DFT results

Formula  Symmetry  System  experimental value  Functional  Remark  Result
B2SbAs  Cm  -  -  HSE06  -  calculated smallest valence-to-conduction band gap at the same k-point 1.278 eV
FeNiB2  Imma  -  -  PBEsol  -  average volume per atom 8 Å3/atom
rhombohedral PtSe₂  #166  -  -  r²SCAN+D3(BJ)  -  isotropic shear modulus μ (Hill approximation) 22.52 GPa; Hill Young's modulus EH 57.84 GPa; C11 147.5 GPa; C12 49.50 GPa; C13 16.83 GPa
trigonal InGa₇Se₇S  #156  (0001) biaxial strain, ε∥ = +3%, ε⊥ = 0  -  HSE06@PBE  -  calculated smallest valence-to-conduction band gap at the same k-point 1.003 eV
TaCoIr  Pmmm  -  -  PBEsol  -  average DOS within approximately ±0.4 eV of the Fermi level 0.617 states/eV per atom
tetragonal Pb₂FeTaO₆  #123  biaxially strained by -2.4% in the (110) plane  -  PBEsol  not the ground state  magnetic moment per atom 0.3 μB/atom
tetragonal CoIr₂Zn  #99  -  -  r²SCAN  doubtful  min. optical phonon freq. at Γ (imag. as negative) 116.6 1/cm
tetragonal Ir₄Hg₃Si  #139  -  -  r²SCAN  -  average DOS within approximately ±0.2 eV of the Fermi level 0.597 states/eV per atom
tetragonal Yb₂Eu₂Bi₂O  #139  biaxially strained by +1.5% in the (001) plane  -  PBEsol  -  perpendicular strain ε⊥ along the (001) normal -0.741 %
antiperovskite FeCo₃N  -  under uniaxial strain of -1.2% in the [110] direction  -  PBEsol  -  average volume per atom 10 Å3/atom
PtSe  R-3m  -  -  r²SCAN+rVV10  -  C13 41.81 GPa; C33 74.34 GPa; C44 24.82 GPa; νH 0.313
monoclinic La₄VP₂Se  #10  -  -  MACE-MPA-0 (machine-learned potential)  not the ground state  average volume per atom 29 Å3/atom
trigonal MgCd₄Zn₃S₈  #156  under uniaxial strain of +1.6% in the [0001] direction  -  LDA  -  CBM effective mass 0.14 mₑ
TiMnO3  R3c  at 2.5 GPa  -  r²SCAN  -  change in cell volume -1.346 %
rhombohedral SrMg₂Au₂In₂  #166  -  -  HSE06  -  average DOS within approximately ±0.2 eV of the Fermi level 0.337 states/eV per atom
hexagonal N  #194  biaxially strained by +1% in the (0001) plane  -  r²SCAN+D3(BJ)  doubtful  harmonic average of the effective mass of holes over crystal directions 3.030 mₑ
cubic HfPtCuIn  #216  -  -  vdW-DF3-opt2  -  E_f -0.6 eV atom⁻¹
trigonal BaNiO₂  #152  -  -  r²SCAN  -  magnetic moment per atom 0.5 μB/atom
orthorhombic CuPtNi₂Al₂  #38  under uniaxial strain of +1.6% in the [001] direction  -  PBEsol  -  average DOS within approximately ±0.2 eV of the Fermi level 0.438 states/eV per atom; strain energy 1.405 meV atom⁻¹; uniaxial stress (tension positive) 2.274 GPa
V4AuAlB2  P-6m2  on the lattice of V4AuAlC2  -  r²SCAN  -  mean nearest-neighbor separation 2.212 angstrom; average nearest-neighbor distance at the 6-coordinate B site 2.045 angstrom
monoclinic Sr₂RuFeO₆  #12  under uniaxial strain of -1% in the [100] direction  -  PET-OMat-S (machine-learned potential)  -  average volume per atom 12 Å3/atom
rhombohedral LaY₃Zn₃Ga  #160  ordered, space group R3m, 50% unlike pairs  -  BEEF-vdW  -  average DOS within approximately ±0.4 eV of the Fermi level 0.870 states/eV per atom
orthorhombic Y₃GaO₆  #36  (001) biaxial strain, ε∥ = +2%, ε⊥ = 0  -  PBEsol  doubtful  harmonic average of the effective mass of holes over crystal directions 1.748 mₑ
cubic KBaP  #216  -  -  HSE06  -  CBM effective mass 0.27 mₑ
orthorhombic Fe₅In₂Si  #69  constrained to the Fe₅Al₂Si lattice  -  r²SCAN  -  average DOS within approximately ±0.4 eV of the Fermi level 0.823 states/eV per atom; spin polarisation in the vicinity of the Fermi level -21.35 %; maximum local spin moment 2.398 Bohr magnetons
rhombohedral H₄SnNI₃  #146  -  -  MACE-MPA-0 (machine-learned potential)  -  bulk modulus B 9 GPa
tetragonal Ag₂GaBSe₄  #82  -  -  PBEsol  -  a-axis length 5.776 angstrom; c-axis lattice parameter 10.30 angstrom; mass density 5.914 g cm⁻³; mean nearest-neighbor separation 2.251 angstrom
WFe2Pt  I-4m2  -  -  PBEsol  -  average volume per atom 13 Å3/atom
monoclinic Ba₂InSbP  #11  at 2 GPa  -  r²SCAN  -  maximum first-shell P–neighbour separation r_max 2.500 angstrom; change in cell volume -6.421 %
orthorhombic IrNi₆Cu₅  #71  -  -  SevenNet-l3i5 (machine-learned potential)  -  E_f 0.0 eV atom⁻¹
hexagonal NbAuMg  #194  -  -  PBEsol  -  E_f -0.1 eV atom⁻¹
cubic BaCrF₆  #225  -  BaCrF6 (R-3m): volume = 13.83 Å³/atom (diffraction)  SCAN+rVV10  -  average volume per atom 21 Å3/atom